DFT results

MoGeSi [I4mm] by PBEsol -> shear modulus (Hill average) 161.3 GPa, Young's modulus (Hill average) 380.5 GPa, elastic constant C11 364.9 GPa, elastic constant C12 123.9 GPa, elastic constant C13 94.74 GPa, elastic constant C33 424.9 GPa
IrRu3O8 [Cmmm] by GFN1-xTB (tight binding) -> shear modulus (Hill average) 67.57 GPa, Young's modulus (Hill average) 179.3 GPa
B4SbAs2P [P-42m] by GFN1-xTB (tight binding) -> shear modulus (Hill average) 114.2 GPa, Young's modulus (Hill average) 271.9 GPa, elastic constant C11 264.1 GPa, elastic constant C12 87.76 GPa, elastic constant C13 87.34 GPa, elastic constant C33 262.7 GPa
BaSrTi2S6 [P4/mmm] by SevenNet-l3i5 (machine-learned potential) -> shear modulus (Hill average) 31.79 GPa, Young's modulus (Hill average) 84.41 GPa, elastic constant C11 136.5 GPa, elastic constant C12 55.84 GPa, elastic constant C13 52.39 GPa, elastic constant C33 139.8 GPa
L21 MnNi2In by MACE-MPA-0 (machine-learned potential) -> shear modulus (Hill average) 39.77 GPa, Young's modulus (Hill average) 108.1 GPa, elastic constant C11 142.3 GPa, elastic constant C12 121.5 GPa, elastic constant C44 88.79 GPa, Poisson's ratio (Hill average) 0.360
In3Al2BAs6 [Cm] by SevenNet-0 (machine-learned potential) -> shear modulus (Hill average) 22.67 GPa, Young's modulus (Hill average) 60.02 GPa, Poisson's ratio (Hill average) 0.324, Vickers hardness (empirical estimate) 3.423 GPa, longitudinal speed of sound in a polycrystal 4.230 km/s, transverse speed of sound in a polycrystal 2.159 km/s
cubic cesium lead chloride by PBEsol -> shear modulus (Hill average) 10.02 GPa, Young's modulus (Hill average) 26.56 GPa, elastic constant C11 59.54 GPa, elastic constant C12 8.11 GPa, elastic constant C44 4.68 GPa [experiment: shear modulus = 5.67 GPa (cubic perovskite, 323 K, Hill average of single-crystal constants, pulse ultrasonic elastic constants), C44 = 5.04 GPa (by ultrasound)]
InGa4AlN6 [Cm] by GFN1-xTB (tight binding) -> shear modulus (Hill average) 45.76 GPa, Young's modulus (Hill average) 118.0 GPa
Ag3AuI4 [P3m1] by PET-OMAD-S+D3(BJ) (machine-learned potential) -> shear modulus (Hill average) 8.39 GPa, Young's modulus (Hill average) 23.05 GPa, elastic constant C11 42.21 GPa, elastic constant C12 33.89 GPa, elastic constant C13 18.19 GPa, elastic constant C33 49.63 GPa
KPb2 [Fd-3m] by SevenNet-0 (machine-learned potential) -> shear modulus (Hill average) 8.65 GPa, Young's modulus (Hill average) 22.87 GPa, elastic constant C11 30.92 GPa, elastic constant C12 16.52 GPa, elastic constant C44 9.78 GPa, Poisson's ratio (Hill average) 0.321
NbRuCoNi [Pmmm] by PET-OMat-S (machine-learned potential) -> shear modulus (Hill average) 111.7 GPa, Young's modulus (Hill average) 285.7 GPa, Poisson's ratio (Hill average) 0.279, longitudinal speed of sound in a polycrystal 6.093 km/s, transverse speed of sound in a polycrystal 3.374 km/s, elastic Debye temperature 473.7 K
Li2TiWO6 [R3] by PET-OMat-S+D3(BJ) (machine-learned potential) -> shear modulus (Hill average) 79.73 GPa, Young's modulus (Hill average) 198.1 GPa, elastic constant C11 228.0 GPa, elastic constant C12 62.46 GPa, elastic constant C13 79.56 GPa, elastic constant C33 258.3 GPa
ordered Al0.5Ga0.5P [P3m1] by PBEsol -> shear modulus (Hill average) 47.68 GPa, Young's modulus (Hill average) 120.7 GPa, elastic constant C11 155.9 GPa, elastic constant C12 57.29 GPa, elastic constant C13 41.41 GPa
LaLuAl2O6 [P-3m1] by SevenNet-0 (machine-learned potential) -> shear modulus (Hill average) 61.39 GPa, Young's modulus (Hill average) 163.4 GPa, elastic constant C11 196.0 GPa, elastic constant C12 118.5 GPa, elastic constant C13 146.3 GPa, elastic constant C33 269.4 GPa
Sr3MgO4 [P4/mmm], lattice fixed to that of Ca3MgO4 by SevenNet-0 (machine-learned potential) -> shear modulus (Hill average) 55.26 GPa, Young's modulus (Hill average) 151.4 GPa, elastic constant C11 266.8 GPa, elastic constant C12 208.8 GPa, elastic constant C13 107.4 GPa, elastic constant C33 370.2 GPa
ordered Ta0.5Nb0.5P [Imm2] by PET-MAD-S 1.6 (machine-learned potential) -> shear modulus (Hill average) 115.0 GPa, Young's modulus (Hill average) 282.6 GPa, Poisson's ratio (Hill average) 0.229, longitudinal speed of sound in a polycrystal 6.104 km/s, transverse speed of sound in a polycrystal 3.618 km/s, elastic Debye temperature 474.7 K
MgFeGe [P-62m] by SevenNet-0 (machine-learned potential) -> shear modulus (Hill average) 33.96 GPa, Young's modulus (Hill average) 90.02 GPa, elastic constant C11 123.9 GPa, elastic constant C12 52.36 GPa, elastic constant C13 74.95 GPa, elastic constant C33 125.4 GPa
Mn3FePt12 [P4/mmm] by PET-OMat-S (machine-learned potential) -> shear modulus (Hill average) 75.89 GPa, Young's modulus (Hill average) 201.2 GPa, elastic constant C11 259.3 GPa, elastic constant C12 159.1 GPa, elastic constant C13 158.0 GPa, elastic constant C33 258.7 GPa
NiZn2Te3 [Imm2] by MACE-MPA-0 (machine-learned potential) -> shear modulus (Hill average) 16.87 GPa, Young's modulus (Hill average) 45.23 GPa
Ta5NbC6 [Pmmm] by PET-MAD-S 1.6 (machine-learned potential) -> shear modulus (Hill average) 137.4 GPa, Young's modulus (Hill average) 348.5 GPa
ZrSiS [P4/nmm] by PET-OMat-S (machine-learned potential) -> shear modulus (Hill average) 91.76 GPa, Young's modulus (Hill average) 222.8 GPa, elastic constant C11 263.9 GPa, elastic constant C12 77.92 GPa, elastic constant C13 73.23 GPa, elastic constant C33 201.1 GPa
Na3CuBr4 [P-43m] by r2SCAN -> shear modulus (Hill average) 3.09 GPa, Young's modulus (Hill average) 8.83 GPa, elastic constant C11 22.71 GPa, elastic constant C12 18.89 GPa, elastic constant C44 4.27 GPa
akimotoite (magnesium metasilicate) [R-3] by PET-MAD-S 1.6 (machine-learned potential) -> shear modulus (Hill average) 133.4 GPa, Young's modulus (Hill average) 327.9 GPa, elastic constant C11 450.2 GPa, elastic constant C12 138.7 GPa, elastic constant C13 69.95 GPa, elastic constant C33 373.6 GPa [experiment: shear modulus = 132 GPa (ilmenite, 298 K, Voigt-Reuss-Hill average), C11 = 472 GPa (ilmenite, single crystal), C12 = 168 GPa (ilmenite, single crystal), C13 = 78 GPa (single crystal, Brillouin spectroscopy at room conditions), C33 = 382 GPa (ilmenite, single crystal); MgSiO3 (phase not stated): Young's modulus = 90 GPa (ceramic)]
KLaSn2O6 [P4/mmm] by SevenNet-l3i5 (machine-learned potential) -> shear modulus (Hill average) 81.37 GPa, Young's modulus (Hill average) 206.0 GPa, Poisson's ratio (Hill average) 0.266, longitudinal speed of sound in a polycrystal 6.447 km/s, transverse speed of sound in a polycrystal 3.641 km/s, elastic Debye temperature 502.2 K